Calculated properties

DFT-PBE run on Zr2SnSiO8 (I-4m2) finished: cell length a = 6.803 Å, lattice parameter c = 6.438 Å, ρ = 5.096 g/cm³, ⟨dNN⟩ = 1.857 Å, mean nearest-neighbour (NN) distance of zirconium for a coordination number of 4 = 2.157 Å
MACE-MPA-0 (machine-learned potential) run on ZnSnO3 (Ibam) finished: heat of formation = -1.49 eV/atom
DFT-PBEsol run on MgZnO2 (P4/mmm) finished: static dielectric constant ε0 = 16.1
MACE-MPA-0 (machine-learned potential) run on Cd2SeS (P-4m2) finished: maximum zone-centre phonon frequency ω_max of the modelled cell = 243.3 1/cm, ΔH_mix relative to CdSe (F-43m) and CdS (F-43m) = 4.602 meV atom⁻¹
DFT-PBE run on InBr3, sheet finished: ionization potential (IP) = 7.36 eV
DFT-PBEsol run on SnO, sheet finished: cell length a = 3.792 Å, vertical distance between the top and bottom atoms = 2.348 Å
DFT (LDA) run on (010)-oriented MgZn2O3 surface (Imm2), thickness t = 19.4 Å finished: electron affinity = 4.93 eV
DFT-PBE run on Mg2CdZn3O6 (P31m) finished: K0 = 116 GPa
DFT-PBEsol run on RhCo (P-6m2) (remark: doubtful: it includes the strain energy of another functional's geometry) finished: heat of formation = 0.09 eV/atom
DFT-PBEsol run on Zn2SSe (Cm), (010) surface, 7.8 Å film finished: surface formation energy = 0.45 J/m2
DFT-PBEsol run on Pd3PtGeSi3 (Pm) finished: density of states within about 0.4 eV of the Fermi energy = 0.264 states/eV per atom, ΔH_mix relative to Pt4GeSi3 (Pm) and Pd4GeSi3 (Pm) = -7.356 meV atom⁻¹
rev-vdW-DF2 run on WMoSe2Te2 (P3m1), W-site Bi (Bi_W), biaxial ε∥ = +2.25% on (0001), doping level 1/4 finished: cell length a = 3.463 Å, lattice parameter c = 13.63 Å, average of the 6 shortest interatomic distances from the doping site = 2.920 Å, relative change in mean atomic volume = 1.399 %
PBE+D3(BJ) run on Cd2SeTe (R3m), Te-site As (As_Te), 1/7 substitution (remark: doubtful: it includes the strain energy of another functional's geometry) finished: energy of substitution = 1.31 eV
DFT-r2SCAN run on (100)-oriented orthorhombic perovskite CaRuO3 surface, thickness t = 8.3 Å finished: magnetic moment = 0.40 μB per atom
DFT-r2SCAN run on Nb3As (Pm-3n), Ge substituting for As, 12.5% Ge finished: cell length a = 5.126 Å, average of the 12 shortest interatomic distances from the doping site = 2.868 Å, relative change in mean atomic volume = 0.172 %
DFT-r2SCAN run on C (Fd-3m) finished: cell volume per atom = 5.6 A^3/atom; vs experimental value: volume = 5.67 Å³/atom (323 K, diffraction)
AM05 run on TiV3Al2C2 (P3m1) finished: density of states within about 0.4 eV of the Fermi energy = 0.509 states/eV per atom
DFT-PBE run on Hf8C5 (R-3m), C-site O (O_C) (site 3 of 3), 1/10 substitution (remark: doubtful: it includes the strain energy of another functional's geometry) finished: energy of substitution = -3.56 eV
DFT (LDA) run on (001)-oriented C54 TiSi2 surface, thickness t = 6.3 Å finished: density of states within about 0.2 eV of the Fermi energy = 0.869 states/eV per atom
DFT-PBEsol run on (11-20)-oriented rhombohedral GeSe surface, thickness t = 11.7 Å finished: ⟨dNN⟩ = 2.580 Å, slab thickness between the outermost nuclei = 9.822 Å, minimum interatomic distance = 2.521 Å
PBE+D3(BJ) run on MoSTe (Cm), 2D sheet, 2L finished: electron affinity = 4.01 eV
DFT-PBEsol run on (010)-oriented CSi7 surface (Cm), thickness t = 7.3 Å finished: density of states within about 0.2 eV of the Fermi energy = 0.213 states/eV per atom
DFT-PBE run on (110)-oriented ZnSe surface, thickness t = 4.0 Å finished: surface formation energy = 0.30 J/m2; vs experimental value: surface energy = 0.6 J/m² ((110) face, fracture energy, fracture experiments)
DFT-HSE06 run on (010)-oriented Al4PAs2Sb surface (Cm), thickness t = 10.2 Å finished: calculated smallest direct gap = 1.518 eV